In experiments on CaIrO3 (Cmcm), the volume is 11.34 Å³/atom (diffraction). At the r²SCAN level, CaIrO3 (P21/m) shows a volume of 11 Å³/atom.
At the r²SCAN level, CsAcS2 (P63/mmc) shows a volume of 35 Å³/atom.
According to r2SCAN+rVV10, Al7Cr3Te14 (P-3) has a volume of 30 Å³/atom.
At the r²SCAN level, Sc4Pt7Si2 (Pbam) shows a volume of 16 Å³/atom.
At the r²SCAN level, Sr5CaIr4O18 (P1) shows a volume of 14 Å³/atom.
At the r²SCAN level, MgZnBe2Te4 (I-4) shows a volume of 27 Å³/atom.
According to r²SCAN, Gd2MgBe2Si2O10 (P21/c) has a volume of 10 Å³/atom.
According to r2SCAN+D4, AgPt4Te4 (P-3m1) has a volume of 22 Å³/atom.